First-principles data

Y2Ti3O9 (space group Pnma) | r2SCAN | mean atomic volume 12 Å³/atom
grattarolaite (Fe₃O₇P) | HSE06 | mean atomic volume 12 Å³/atom; vs experimental value: volume 11.54 Å³/atom (diffraction)
InAsTe₃ (space group No. 160) | HSE06 | calculated smallest direct gap 1.11 eV | calculated SOC-corrected band gap 0.42 eV
TiLi₂N₂ (space group No. 164) | r2SCAN | enthalpy of formation -1.2 eV per atom
FeTb₁₆P₁₅ (space group No. 229) | r2SCAN (remark: 4f moments left out; the magnetic order is undecided) | maximum local magnetic moment 2.84 Bohr magnetons | μ_0M_s 0.04 T | magnitude of the spin polarization at the Fermi level 9 %
CdAs₂ (211) (space group No. 98) | r2SCAN (remark: perhaps lowered by a distortion) | surface formation energy 0.5 J m⁻²
lorandite (TlAsS₂) | r2SCAN+rVV10 | density ρ 5.54 g/cm³ | E_compound − E_competing phases -23 meV/atom | cohesive energy per atom 3.22 eV per atom; vs experimental value: density 5.53 g/cm³ (lorandite, specific gravity of mineral)
CdHg₃S₄ (space group No. 121) | r2SCAN+rVV10 | mean atomic volume 25 Å³/atom
CoAl2 (space group Fm-3m) | r2SCAN | mean atomic volume 15 Å³/atom
InAg₃Sb₂ (310) (space group No. 63) | RPBE (remark: relaxed again to a volume 9% larger than its try's) | RPBE ΔE_ads(*S) 0.05 eV
MnAu3(IO3)6 (space group P-1) | r2SCAN | K_0 27 GPa
In₅Mg₃ (space group No. 139) | r2SCAN+rVV10 | K_0 48 GPa
MgCdGe2As4 (space group I-4) | HSE06 | calculated smallest direct gap 1.11 eV
ThHf4C5 (space group R-3m), neutral C vacancy, C-rich | r2SCAN | E_f 0.3 eV
InSbSe3 (space group Pnma) | HSE06+D3 | net spin moment 0.0 μB/atom
Cs₂SiS₃ (space group No. 12) | r2SCAN+rVV10 | enthalpy of formation -1.4 eV per atom